Simulation summary

crystal, symmetry, case, expt., functional, remark, result
LiCuHgI4, P222, -, -, HSEsol, -, calculated band gap 1.75 eV
Sr2CaMoO6, "Fm-3m, no. 225", -, Sr2CaMoO6 (P21/c): volume = 13.79 Å³/atom (diffraction), PET-OMat-S (machine-learned potential), -, volume 14.4 Å³ per atom
ordered Ge1.5Si1.5N4, "Pm, no. 6", -, -, HSE06, -, calculated smallest direct gap 5.060 eV
low quartz (SiO2), -, -, "band gap = 9.0 eV (quartz, approximate)", LDA, -, calculated band gap 5.95 eV
Si3CGe2, P3m1, at 8 GPa, -, PBEsol, -, change in volume -7.358 %
Ta3VO10, "Cm, no. 8", -, -, PET-MAD-S 1.6 (machine-learned potential), -, volume 16.9 Å³ per atom
ordered In0.5Al0.5O, "R-3m, no. 166", using the AgAlO2 cell parameters, -, r2SCAN, -, mean distance to the nearest neighbour 2.072 Å; mean distance from the In site to its 12 nearest neighbours 2.733 Å
Al3P2As, "P3m1, no. 156", -, -, PBE, without LO-TO splitting, highest zone-center phonon frequency 427 cm⁻¹